{"formula": "LiAuS2", "sg": "C2/m", "case": "(100) surface, 6.7 Å film", "xc": "BLYP", "calculated smallest direct gap [eV]": 1.234}
{"formula": "SnGe5", "sg": "Cmc21", "case": "(100) surface, 12.3 Å film, hydrogen-capped", "xc": "HSE", "calculated smallest direct gap [eV]": 1.511}
{"formula": "(1 1 0) V2Ca2O7 surface", "sg": "C2/m", "case": "slab thickness = 11.2 Å", "xc": "HSE", "calculated smallest direct gap [eV]": 5.001, "expt.": "bulk V2Ca2O7 (P-1): band gap = 2.67 eV (powder, UV-visible absorption edge)"}
{"formula": "MoCu2Se4", "sg": "P-42m", "xc": "HSE", "calculated smallest direct gap [eV]": 1.828}
{"formula": "(0 1 0) orthorhombic TlO4Cl surface", "case": "slab thickness = 8.6 Å", "xc": "r2SCAN+rVV10", "calculated smallest direct gap [eV]": 5.224}
{"formula": "(0 1 0) VNaCs2O4 surface", "sg": "P21/m", "case": "slab thickness = 15.3 Å", "xc": "HSE", "calculated smallest direct gap [eV]": 4.903}
{"formula": "(0 0 1) GeSi4 surface", "sg": "I41/amd", "case": "13.7 Å thick hydrogen-passivated film", "xc": "HSE", "calculated smallest direct gap [eV]": 1.525}
{"formula": "(1 0 0) Zn4HgS4Se surface", "sg": "Imm2", "case": "slab thickness = 7.8 Å", "xc": "HSE", "calculated smallest direct gap [eV]": 2.484}
{"formula": "Pt2SnO6", "sg": "C2/m", "case": "sheet, 1-layer-thick film", "xc": "HSE06+D3", "calculated smallest direct gap [eV]": 3.784}
{"formula": "(0 0 1) Au2BaSiSe4 surface", "sg": "I222", "case": "slab thickness = 8.2 Å", "xc": "GGA-PBEsol", "calculated smallest direct gap [eV]": 1.480}
{"formula": "(1 0 0) Cs2Te3 surface", "sg": "Immm", "case": "slab thickness = 4.4 Å", "xc": "TASK", "calculated smallest direct gap [eV]": 1.647}
{"formula": "GeSi2", "sg": "P21/m", "xc": "r²SCAN", "calculated smallest direct gap [eV]": 0.855}
{"formula": "(0 1 0) Ga2InSb3 surface", "sg": "Cmc21", "case": "slab thickness = 11.4 Å", "xc": "HSE", "calculated smallest direct gap [eV]": 1.074}
{"formula": "SrSeO3", "sg": "P21/m", "xc": "HSE", "calculated smallest direct gap [eV]": 5.116}
{"formula": "(0 0 1) HfBaSe3 surface", "sg": "Cmcm", "case": "slab thickness = 5.2 Å", "xc": "HISS", "calculated smallest direct gap [eV]": 2.597}
{"formula": "ScPoBr", "sg": "Pmmn", "case": "sheet, 1 layer", "xc": "HSE06+D3", "calculated smallest direct gap [eV]": 1.170}
{"formula": "(1 1 0) ZnLiKTe2 surface", "sg": "C2/m", "case": "slab thickness = 8.3 Å", "xc": "TASK", "calculated smallest direct gap [eV]": 3.463}
{"formula": "SiSb2Te4", "sg": "R-3m", "case": "sheet, 1-layer-thick film", "xc": "HSE", "calculated smallest direct gap [eV]": 0.928}
{"formula": "(11-20) InCu2LaO4 surface", "sg": "P-3m1", "case": "slab thickness = 5.4 Å", "xc": "HSE", "calculated smallest direct gap [eV]": 1.784}
{"formula": "NaN3", "sg": "R-3m", "case": "(10-10) surface, 8.4 Å film", "xc": "GGA-PBEsol", "calculated smallest direct gap [eV]": 1.895}
{"formula": "SnGe4SSe4", "sg": "R3m", "xc": "r²SCAN", "calculated smallest direct gap [eV]": 0.566}
{"formula": "(10-11) SrBa2Sb2 surface", "sg": "P-3m1", "case": "slab thickness = 12.3 Å", "xc": "GGA-PBEsol", "calculated smallest direct gap [eV]": 0.871}
{"formula": "(0 1 0) Sn5S6 surface", "sg": "C2/m", "case": "slab thickness = 11.2 Å", "xc": "r²SCAN", "calculated smallest direct gap [eV]": 0.736}
{"formula": "(0 1 0) GaCdAgTe3 surface", "sg": "Cm", "case": "slab thickness = 4.4 Å", "xc": "r2SCAN+D3(BJ)", "calculated smallest direct gap [eV]": 2.091}
{"formula": "PtSn4S8Se2", "sg": "Cm", "xc": "HSE06+D3(BJ)", "calculated smallest direct gap [eV]": 1.987}
{"formula": "(1 0 1) tetragonal WO3 surface", "sg": "P4/ncc", "case": "slab thickness = 6.6 Å", "xc": "HSE03", "calculated smallest direct gap [eV]": 3.418, "expt.": "bulk WO3 (P21/c): smallest direct gap = 3.5 eV (direct optical gap, photoelectrochemical)"}
{"formula": "(1 0 0) Ag5F3Br2 surface", "sg": "C2/m", "case": "slab thickness = 5.1 Å", "xc": "HSE", "calculated smallest direct gap [eV]": 2.598}
{"formula": "SnGeS2Se2", "sg": "P21/m", "case": "sheet, 1-layer-thick film", "xc": "HSE", "calculated smallest direct gap [eV]": 1.202, "hole mass (harmonic mean over directions) [m_e]": 0.557}
{"formula": "(1 0 0) CuCs2BrCl6 surface", "sg": "I4/mmm", "case": "slab thickness = 15.0 Å", "xc": "GGA-PBEsol", "calculated smallest direct gap [eV]": 0.754}
{"formula": "(1 0 0) SnGeO4 surface", "sg": "I41md", "case": "slab thickness = 9.8 Å", "xc": "TM", "calculated smallest direct gap [eV]": 1.219}
{"formula": "Bi2S3", "sg": "R-3c", "xc": "r2SCAN+D4", "calculated smallest direct gap [eV]": 1.582, "expt.": "Bi2S3 (Pnma): smallest direct gap = 1.7 eV (electrodeposited film)"}
{"formula": "(11-20) TlLaSeTe surface", "sg": "R3m", "case": "slab thickness = 6.7 Å", "xc": "GGA-PBEsol", "calculated smallest direct gap [eV]": 1.175}